LiP (P21/c): calculated and measured properties

### Density
| source | value | notes |
|---|---|---|
| GGA-PBE | 2.01 g/cm³ | calculated |
| r²SCAN | 2.01 g/cm³ | calculated |
| lab | 2.022 g/cm³ | LiAs type, single crystal, X-ray density, X-ray diffraction |

### Volume
| source | value | notes |
|---|---|---|
| GGA-PBEsol | 15.17 Å³/atom | calculated |
| r²SCAN | 15.66 Å³/atom | calculated |
| GGA-PBE | 15.68 Å³/atom | calculated |
| PET-MAD-S 1.6 (machine-learned potential) | 15.61 Å³/atom | calculated |
| r²SCAN+rVV10 | 15.48 Å³/atom | calculated |
| lab | 15.58 Å³/atom | diffraction |